Computed values

Q: What does HSEsol give for a substitutional Te impurity at the Ag site in wurtzite-stannite Ag₂HgSnSe₄ (1/8 substitution)?
A: The computed widest gap near the Fermi level is 0.588 eV, the computed gap between filled and empty levels is 0.588 eV, the net spin moment of the cell is 1 μB and the largest spin moment on one atom is 0.481 μB.

Q: What does DFT (r2SCAN) give for a substitutional C impurity at the N site in trigonal Th₂NAsO (No. 156) (1/6 substitution)?
A: The computed widest gap near the Fermi level is 0.724 eV and the computed gap between filled and empty levels is 0.183 eV.

Task: estimate the evGW@r2SCAN result for a substitutional H impurity at the O site (3-fold site) in monoclinic YSeO₃F (No. 14) (1/12 substitution).
Answer: computed widest gap near the Fermi level 3.338 eV and computed gap between filled and empty levels 3.338 eV

When Si0.7Ge0.3 (alloy, amorphous) is measured, the optical gap is 1.5 eV (film, hydrogenated (a-SiGe:H), Tauc plot).
Task: estimate the DFT (LDA) result for Ge3Si7 (I-4m2).
Answer: computed widest gap near the Fermi level 0.409 eV and computed gap between filled and empty levels 0.409 eV

Q: What does B3LYP give for a substitutional In impurity at the Al site (site 4 of 4) in monoclinic Ga₄Al₄As₇Sb (No. 8) (1/8 substitution)?
A: The computed widest gap near the Fermi level is 1.310 eV and the computed gap between filled and empty levels is 1.310 eV.

Task: estimate the WC result for a substitutional Bi impurity at the Ge site (site 2 of 7) in monoclinic Ge₇SSe₃Te₃ (No. 8) (1/28 substitution).
Answer: computed widest gap near the Fermi level 0.292 eV and computed gap between filled and empty levels 0.000 eV

As measured, ZnSnP2 (I-42d) has a band gap of 1.68 eV.
Task: estimate the r2SCAN+rVV10 result for chalcopyrite zinc tin phosphide (No. 122).
Answer: computed widest gap near the Fermi level 1.286 eV and computed gap between filled and empty levels 1.286 eV

Q: What does HISS give for wolframite-type indium vanadate (No. 13)?
A: The computed widest gap near the Fermi level is 3.701 eV and the computed gap between filled and empty levels is 3.701 eV.

In the lab, undoped CdAs2 (tetragonal, I4122) shows a band gap of 1.0 eV.
Task: estimate the hybrid DFT (HSE06) result for a substitutional Pd impurity at the Cd site in tetragonal cadmium diarsenide (No. 98) (1/16 substitution).
Answer: computed widest gap near the Fermi level 0.613 eV and computed gap between filled and empty levels 0.613 eV

Task: estimate the B3PW91 result for a substitutional Rb impurity at the K site (12-fold site) in tetragonal K₃CrO₈ (No. 121) (1/6 substitution).
Answer: computed widest gap near the Fermi level 4.177 eV, computed gap between filled and empty levels 4.177 eV, net spin moment of the cell 2 μB and largest spin moment on one atom 1.311 μB

Task: estimate the r2SCAN+D4 result for a substitutional N impurity at the O site (2-fold site) in monoclinic CuSO₃ (No. 12) (1/18 substitution).
Answer: computed widest gap near the Fermi level 2.471 eV and computed gap between filled and empty levels 0.676 eV

Task: estimate the evGW@r2SCAN result for a substitutional Zn impurity at the Cd site (3-fold site) in rhombohedral Cd₂InSbO₆ (No. 146) (1/6 substitution).
Answer: computed widest gap near the Fermi level 2.713 eV and computed gap between filled and empty levels 2.713 eV

Task: estimate the DFT (r2SCAN) result for In3AlP3Sb (Pm).
Answer: computed widest gap near the Fermi level 0.238 eV and computed gap between filled and empty levels 0.238 eV

Task: estimate the AM05 result for tetragonal In₃Ga₂N₅ (No. 119).
Answer: computed widest gap near the Fermi level 0.249 eV and computed gap between filled and empty levels 0.249 eV

Q: What does PBE0 give for monoclinic Ag₄HgGe₂S₇ (No. 9)?
A: The computed widest gap near the Fermi level is 2.329 eV and the computed gap between filled and empty levels is 2.329 eV.

Task: estimate the PBEsol+D3(BJ) result for a substitutional Te impurity at the Br site in tetragonal Li₂ClBr (No. 115) (1/8 substitution).
Answer: computed widest gap near the Fermi level 3.304 eV and computed gap between filled and empty levels 0.000 eV

Task: estimate the HSE06+D3(BJ) result for a substitutional Sn impurity at the In site (site 4 of 4) in orthorhombic In₄Se₃S (No. 25) (1/16 substitution) (remark: doubtful).
Answer: computed widest gap near the Fermi level 0.599 eV

Q: What does hybrid DFT (HSE06) give for Y2CoS2Te2O14 (P-1)?
A: The computed widest gap near the Fermi level is 4.694 eV, the computed gap between filled and empty levels is 4.694 eV and the largest spin moment on one atom is 2.695 μB.

Q: What does hybrid DFT (HSE06) give for ScSbTe3 (Pnma)?
A: The computed widest gap near the Fermi level is 1.167 eV and the computed gap between filled and empty levels is 1.167 eV.

Measurements on undoped ZnIn2S4 (phase not stated) find a band gap of 2.6 eV (single crystal, photoelectric measurements).
Task: estimate the HSE06+D3(BJ) result for a substitutional Pb impurity at the In site (6-fold site) in hexagonal indium zinc sulfide (No. 164) (1/12 substitution) (remark: doubtful).
Answer: computed widest gap near the Fermi level 0.517 eV, computed gap between filled and empty levels 0.517 eV and net spin moment of the cell 1 μB

When undoped MoO3 (α, orthorhombic) is measured, the band gap is 3.0 eV (bulk, approximate value).
Q: What does hybrid DFT (HSE06) give for a substitutional Co impurity at the Mo site (site 1 of 2) in beta′-molybdic oxide (1/8 substitution)?
A: The computed widest gap near the Fermi level is 2.135 eV, the computed gap between filled and empty levels is 2.135 eV, the net spin moment of the cell is 3 μB and the largest spin moment on one atom is 0.723 μB.

Q: What does hybrid DFT (HSE06) give for a substitutional I impurity at the Se site (next to 2 Mn) in orthorhombic CsGdMnSe₃ (No. 63) (1/18 substitution) (remark: not the ground state)?
A: The computed widest gap near the Fermi level is 1.689 eV, the net spin moment of the cell is 71 μB and the largest spin moment on one atom is 6.888 μB.

Q: What does BLYP+U give for a substitutional Ge impurity at the Zn site in ilmenite-type zinc metasilicate (No. 148) (1/8 substitution)?
A: The computed widest gap near the Fermi level is 2.481 eV and the computed gap between filled and empty levels is 2.481 eV.

In experiments on undoped LiO (P63/mmc), the optical gap is 3.0 eV (powder, 295 K, UV/Vis diffuse reflectance).
Q: What does PBEsol0 give for the neutral O vacancy in tetragonal lithium peroxide (No. 136) (32-atom simulation cell)?
A: The computed widest gap near the Fermi level is 5.904 eV and the computed gap between filled and empty levels is 5.904 eV.